Ca2LaF7 in I4/mmm, No. 139
functional: HSE06
formation energy: -4.12 eV/atom

CsTl4I5 in P4/mmm, No. 123
functional: rev-vdW-DF2
remark: the crystal is unstable
energy to give off solid I: 1.25 eV per I atom

NaLi(N3)2 in C2/m, No. 12
functional: HSE06
calculated band gap: 5.22 eV

Rb7I5 in R3m, No. 160
functional: rev-vdW-DF2
magnetic moment: 0.00 μB/atom

Cs4Au3F13 in C2
functional: r2SCAN
volume: 20.7 Å³/atom

Th2Fe11Co6 in R-3m
functional: r2SCAN
magnetic moment: 1.99 μB/atom

Li2Tl(CN)3 in Cm, No. 8
functional: r2SCAN
calculated band gap: 3.48 eV

V5Mn4Sn in P4/mmm
functional: r2SCAN
volume: 14.5 Å³/atom

CuSnF8 in Cmmm, No. 65
functional: optB86b-vdW
density: 3.83 g/cm³
states at Fermi level: 0.821 per eV per atom

KB3CN2 in Amm2, No. 38
functional: r2SCAN
density: 2.03 g/cm³
cohesive energy: 6.15 eV/atom

Mg3SbAs in Pnma
functional: r²SCAN+rVV10
magnetic moment: 0.00 μB/atom

mercury(I) oxide in P-1, No. 2
functional: r²SCAN+rVV10
shear modulus: 9.7 GPa
Young's modulus: 27.3 GPa

CsRbPt in Pnma
functional: HSE06 with spin-orbit coupling
excess of the least direct gap over the band gap with spin-orbit coupling in HSE06: 0.02 eV

stannous fluoride in Fdd2, No. 43
functional: HSE06+D3
volume: 18.3 Å³/atom
experiment: SnF2 (P212121): volume 18.11 Å³/atom (diffraction)

LiMg6NiO8 in P4/mmm
functional: r2SCAN
magnetic moment: 0.00 μB/atom

BaPdF4 in I4/mcm, No. 140
functional: HSE06
calculated least direct gap: 3.79 eV